Computed values

GGA-PBEsol gives fluorite-type cobalt disilicide (-1.2% uniaxial strain along [111]) (remark: without LO-TO splitting) an ω_max(Γ) of 354 cm⁻¹.
PET-OMat-S (machine-learned potential) predicts that Hf₂TaTiN₄ (Cmmm) (remark: without LO-TO splitting) has an ω_max(Γ) of 573 cm⁻¹.
SevenNet-l3i5 (machine-learned potential) gives Sc2MgO4 (R3m) (remark: without LO-TO splitting) an ω_max(Γ) of 614 cm⁻¹.
r2SCAN meta-GGA predicts that CdAl₇ (P4/mmm) (remark: without LO-TO splitting) has an ω_max(Γ) of 318 cm⁻¹.
GGA-PBEsol gives altaite (lead telluride) (+1% biaxial strain in the (001) plane) (remark: without LO-TO splitting) an ω_max(Γ) of 46 cm⁻¹. When unstrained PbTe (Fm-3m) is measured, the highest zone-centre phonon is 31.7 cm⁻¹ (a transverse optical mode, at 300 K).
GGA-PBE gives B1 hafnium nitride (-2% uniaxial strain along [001]) (remark: without LO-TO splitting) an ω_max(Γ) of 545 cm⁻¹.
SevenNet-l3i5 (machine-learned potential) predicts that Pd₃PtGe₂Ga₂ (Pm) (remark: without LO-TO splitting) has an ω_max(Γ) of 202 cm⁻¹.
r2SCAN meta-GGA predicts that KCdSb (P4/nmm) (-1% biaxial strain in the (001) plane) (remark: without LO-TO splitting) has an ω_max(Γ) of 150 cm⁻¹.